Benchmark for α-ThSi2-type CaSi2

Band gap
- calculated, revPBE: 0.00 eV
- calculated, LAK: 0.00 eV
- calculated, LDA: 0.00 eV
- calculated, PBEsol: 0.00 eV
- calculated, PW91: 0.00 eV
- calculated, v2-sregTM: 0.00 eV
- calculated, PBE: 0.00 eV
- calculated, mTASK: 0.00 eV
- calculated, PBEsol+SOC: 0.00 eV
- calculated, vdW-DF-C09: 0.00 eV
- calculated, r2SCAN: 0.00 eV
- calculated, WC: 0.00 eV
- calculated, HSE06: 0.00 eV
- calculated, optB86b-vdW: 0.00 eV
- lab: 0 eV (α-ThSi2 type, a metal, no gap)

Lattice constant c
- calculated, PBE: 13.53 Å
- calculated, PBEsol: 13.47 Å
- calculated, r2SCAN: 13.52 Å
- lab: 13.52 Å
- lab: 13.53 Å (α-ThSi2 type)

Density
- calculated, r2SCAN: 2.61 g/cm³
- calculated, r²SCAN+rVV10: 2.62 g/cm³
- calculated, PBEsol: 2.662 g/cm³
- calculated, PBE: 2.566 g/cm³
- lab: 2.58 g/cm³ (α-ThSi2 type, high-pressure high-temperature synthesised form, X-ray diffraction)

Superconducting temperature
- calculated, isotropic Eliashberg theory in PBEsol: 0.5 K
- calculated, anisotropic Eliashberg theory in PBEsol: 0.6 K
- lab: 1.58 K (α-ThSi2 type, phase made at high pressure)

Lattice constant a
- calculated, PBE: 4.291 Å
- calculated, PBEsol: 4.223 Å
- calculated, r2SCAN: 4.262 Å
- lab: 4.283 Å (α-ThSi2 type)